First-principles data

| Compound | Space group | System | Method | Result | measured |
|---|---|---|---|---|---|
| NaTl3Br4 | Cmmm | +1% uniaxial strain along [010] | DFT (r2SCAN) | lattice parameter a 9.305 Å; lattice constant b 13.18 Å; unit-cell parameter c 4.570 Å; density 5.663 g/cm3; mean nearest-neighbour distance 3.194 Å; distance from sodium to the closest atom in its first coordination shell 3.123 Å | - |
| rhombohedral PbZrCaSrO₆ | R3 | uniaxial strain ε = +0.8% along [11̄00] | DFT (r2SCAN) | lattice parameter a 5.842 Å; unit-cell parameter c 14.37 Å; density 6.158 g/cm3; mean nearest-neighbour distance 2.164 Å; distance from calcium to the closest atom in its first coordination shell 2.382 Å; distance from Ca to its farthest first-shell neighbor 2.477 Å | - |
| monoclinic Ag<sub>2</sub>GeS<sub>3</sub> | Cc, monoclinic | (010)-plane biaxial strain: +1% | hybrid DFT (HSE06) | lattice parameter a 6.874 Å; lattice constant b 12.31 Å; unit-cell parameter c 6.719 Å; density 4.658 g/cm3; mean nearest-neighbour distance 2.315 Å; distance from germanium to the closest atom in its first coordination shell 2.175 Å | unstrained Ag2GeS3 (orthorhombic, Cmc21): density 4.82 g/cm³ (experimental) |
| tetragonal ScInAl<sub>2</sub>N<sub>4</sub> | P-4m2, tetragonal | pressure: 2.5 GPa | DFT (r2SCAN) | lattice parameter a 3.266 Å; unit-cell parameter c 9.317 Å; density 4.508 g/cm3; mean nearest-neighbour distance 1.961 Å; distance from scandium to the closest atom in its first coordination shell 2.076 Å; distance from Sc to its farthest first-shell neighbor 2.076 Å | - |
| HP3-silicon disulfide | - | (110)-plane biaxial strain: +0.8% | DFT (r2SCAN) | lattice parameter a 5.547 Å; unit-cell parameter c 8.764 Å; density 2.271 g/cm3; mean nearest-neighbour distance 2.137 Å; distance from sulfur to the closest atom in its first coordination shell 2.137 Å; distance from S to its farthest first-shell neighbor 2.138 Å | unstrained SiS2 (I-42d): a = 5.42, c = 8.718 Å (diffraction); unstrained SiS2 (orthorhombic, Ibam): density 2.02 g/cm³ |
| rhombohedral TaW<sub>4</sub> | R-3m, rhombohedral | (11-20)-plane biaxial strain: +2% | DFT (r2SCAN) | lattice parameter a 4.560 Å; unit-cell parameter c 14.10 Å; density 18.33 g/cm3; mean nearest-neighbour distance 2.738 Å; distance from tantalum to the closest atom in its first coordination shell 2.757 Å; distance from Ta to its farthest first-shell neighbor 2.846 Å | - |
| trigonal CsRb<sub>3</sub>K<sub>2</sub>As<sub>2</sub> | P3m1, trigonal | - | DFT (r2SCAN) | lattice parameter a 5.902 Å; unit-cell parameter c 11.05 Å; density 3.075 g/cm3; mean nearest-neighbour distance 3.527 Å; distance from arsenic to the closest atom in its first coordination shell 3.407 Å; distance from As to its farthest first-shell neighbor 3.887 Å | - |
| orthorhombic ScGa<sub>2</sub>AlN<sub>4</sub> | Pmm2, orthorhombic | - | DFT (r2SCAN) | lattice parameter a 3.220 Å; lattice constant b 6.535 Å; unit-cell parameter c 4.503 Å; density 4.686 g/cm3; mean nearest-neighbour distance 1.937 Å | - |
| trigonal GaAl<sub>2</sub>NP<sub>2</sub> | P3m1, trigonal | (0001)-plane biaxial strain: +0.5% | hybrid DFT (HSE06) | lattice parameter a 3.618 Å; density 3.252 g/cm3; mean nearest-neighbour distance 2.154 Å; distance from gallium to the closest atom in its first coordination shell 1.967 Å; distance from Ga to its farthest first-shell neighbor 1.967 Å | - |
| trigonal LaYO<sub>3</sub> (lanthanum yttrium oxide) | P-3m1, trigonal | +2% uniaxial deformation along [0001] | DFT (r2SCAN) | lattice parameter a 3.780 Å; unit-cell parameter c 12.22 Å; density 6.057 g/cm3; mean nearest-neighbour distance 2.347 Å; distance from lanthanum to the closest atom in its first coordination shell 2.303 Å; distance from La to its farthest first-shell neighbor 2.697 Å | - |
| tetragonal WMoPt<sub>4</sub> | P4/mmm, tetragonal | +1.6% uniaxial deformation along [001] | DFT (r2SCAN) | lattice parameter a 2.746 Å; unit-cell parameter c 12.22 Å; density 19.10 g/cm3; mean nearest-neighbour distance 2.746 Å; distance from tungsten to the closest atom in its first coordination shell 2.746 Å; distance from W to its farthest first-shell neighbor 2.749 Å | - |
| tetragonal SrAgO<sub>2</sub> | P4/mmm, tetragonal | +0.8% uniaxial deformation along [001] | DFT (r2SCAN) | lattice parameter a 4.196 Å; unit-cell parameter c 3.387 Å; density 6.335 g/cm3; mean nearest-neighbour distance 2.248 Å; distance from strontium to the closest atom in its first coordination shell 2.696 Å; distance from Sr to its farthest first-shell neighbor 2.696 Å | - |
| orthorhombic Ir<sub>2</sub>RhAl<sub>3</sub> | Cmmm, orthorhombic | (001)-plane biaxial strain: -1% | DFT (r2SCAN) | lattice parameter a 4.183 Å; lattice constant b 12.55 Å; unit-cell parameter c 3.017 Å; density 11.91 g/cm3; mean nearest-neighbour distance 2.573 Å; distance from iridium to the closest atom in its first coordination shell 2.578 Å | - |
| tetragonal BaLaCuO<sub>4</sub> | I4mm, tetragonal | - | DFT (r2SCAN) | lattice parameter a 3.910 Å; unit-cell parameter c 12.84 Å; density 6.835 g/cm3; mean nearest-neighbour distance 2.160 Å | - |
| Sr2GeSe4 | Ama2 | -1.5% biaxial strain in the (001) plane | DFT (r2SCAN) | lattice parameter a 10.21 Å; lattice constant b 10.50 Å; unit-cell parameter c 7.538 Å; density 4.633 g/cm3; mean nearest-neighbour distance 2.553 Å; distance from selenium to the closest atom in its first coordination shell 2.361 Å | Sr2GeSe4 (Ama2): a = 10.284, b = 10.543, c = 7.411 Å (X-ray diffraction, on the paper's own axes); unstrained Sr2GeSe4 (orthorhombic, Ama2): density 4.66 g/cm³ (calculated from lattice parameters) |
| tetragonal K<sub>3</sub>In<sub>2</sub>Br<sub>5</sub> | I4/mmm, tetragonal | - | DFT (r2SCAN) | lattice parameter a 4.676 Å; unit-cell parameter c 33.08 Å; density 3.427 g/cm3; mean nearest-neighbour distance 3.300 Å | - |